[the Hubbard-I limit (on PBEsol, with multiplets scaled as the lanthanides' are)] USbS [I4/mmm]: valence state of the f-block ion (Hubbard-I limit) = 3, energy to transfer an electron from the valence band to the f shell (Hubbard-I) = 4.7 eV
[the Hubbard-I limit (on PBEsol, with multiplets scaled as the lanthanides' are)] UNI [P4/nmm, no. 129]: valence state of the f-block ion (Hubbard-I limit) = 4, energy to transfer an electron from the valence band to the f shell (Hubbard-I) = 1.8 eV
[the Hubbard-I limit (on PBEsol, with multiplets scaled to measurement)] CeNb2O6 [Cmmm, no. 65]: valence state of the f-block ion (Hubbard-I limit) = 3, energy to transfer an electron from the valence band to the f shell (Hubbard-I) = 4.0 eV
[the Hubbard-I limit (on PBEsol, with multiplets scaled to measurement)] Eu2BeZnSi2 [Pmmn]: valence state of the f-block ion (Hubbard-I limit) = 2
[the Hubbard-I limit (on PBEsol, with multiplets scaled to measurement)] B-type samarium oxide: valence state of the f-block ion (Hubbard-I limit) = 3, energy to transfer an electron from the valence band to the f shell (Hubbard-I) = 4.4 eV
[the Hubbard-I limit (on PBEsol, with multiplets scaled to measurement)] PbFCl-type praseodymium oxychloride: valence state of the f-block ion (Hubbard-I limit) = 3, energy to transfer an electron from the valence band to the f shell (Hubbard-I) = 5.6 eV
[the Hubbard-I limit (on PBEsol, with multiplets scaled to measurement)] EuPdAs [P63/mmc, no. 194]: valence state of the f-block ion (Hubbard-I limit) = 2
[the Hubbard-I limit (on PBEsol, with multiplets scaled to measurement)] TmAg4Zn [Cmc21]: valence state of the f-block ion (Hubbard-I limit) = 3, energy to transfer an electron from the valence band to the f shell (Hubbard-I) = 1.3 eV
[the Hubbard-I limit (on PBEsol, with multiplets scaled to measurement)] Eu2PO3N [C2/m, no. 12]: valence state of the f-block ion (Hubbard-I limit) = 2
[the Hubbard-I limit (on PBEsol, with multiplets scaled as the lanthanides' are)] UIrGe [Pnma]: valence state of the f-block ion (Hubbard-I limit) = 4, energy to transfer an electron from the valence band to the f shell (Hubbard-I) = 0.5 eV
[the Hubbard-I limit (on PBEsol, with multiplets scaled to measurement)] YbZrF6 [Fm-3m]: valence state of the f-block ion (Hubbard-I limit) = 2
[the Hubbard-I limit (on PBEsol, with multiplets scaled as the lanthanides' are)] U2PN2 [P-3m1, no. 164]: valence state of the f-block ion (Hubbard-I limit) = 4, energy to transfer an electron from the valence band to the f shell (Hubbard-I) = 1.9 eV